{"formula": "Bi2ClLuO4", "sg": "P4/mmm", "experimental value": "a = 3.823, c = 8.856 Å (powder X-ray diffraction)", "xc": "PBEsol", "ρ_calc [g/cm3]": 8.955, "average nearest-neighbour interatomic distance [Å]": 2.371, "unit-cell parameter a [Å]": 3.817, "lattice constant c [Å]": 8.810, "average nearest-neighbor distance at the 8-coordinate Lu site [Å]": 2.330}
{"formula": "1T-HfSe2", "sg": "P-3m1", "case": "+3% biaxial strain in the (0001) plane, other dimensions held", "xc": "PBE+D3(BJ)", "average nearest-neighbour interatomic distance [Å]": 2.691, "shortest Hf–neighbor distance in the first coordination shell [Å]": 2.691, "maximum distance from Hf to its first-shell neighbors [Å]": 2.691}